Calculated properties

At the LDA level, rhombohedral ScSb3Se4Te2 (space group R3m, No. 160) (+2% uniaxial strain along [0001], other dimensions held) (remark: doubtful: the gap is so narrow that the bands may be inverted) shows an electron band mass of 0.14 m0.
When unstrained PbTiO3 (P4mm) is measured, the volume is 12.66 Å³/atom (90 K, diffraction). According to PBEsol, tetragonal PbTiO3 (space group P4mm) (+2.4% uniaxial strain along [110]) has an average volume per atom of 12.5 Å³/atom.
At the PBE+D3(BJ) level, tetragonal HgFI (space group P-4m2, No. 115) shows an average volume per atom of 26.7 Å³/atom.
At the PBEsol level, BaCaFe2O6 (space group P4/mmm) (spins ferromagnetic) (remark: doubtful) shows a N(E) within ~0.2 eV of EF of 0.225 states/eV per atom and a spin polarisation of the electronic states near the Fermi level of -31.16 %.
At the PBEsol level, HfTiO4 (space group P-4m2) (at 9 GPa) (remark: doubtful) shows an electron band mass of 0.98 m0.
According to SevenNet-l3i5 (machine-learned potential), RbTeSeO6 (space group Imma) has an average volume per atom of 14.6 Å³/atom.
In the lab, unstrained GeO2 (rutile, P42/mnm) shows a band gap of 4.68 eV. According to GW (G0W0 from PBE), rutile GeO2 (space group P42/mnm) (+1% uniaxial strain along [001]) has a calculated Eg (direct) of 3.174 eV.
According to r2SCAN+rVV10, trigonal Pb4C3Ge (space group P3m1, No. 156) has a N(E) within ~0.2 eV of EF of 0.279 states/eV per atom.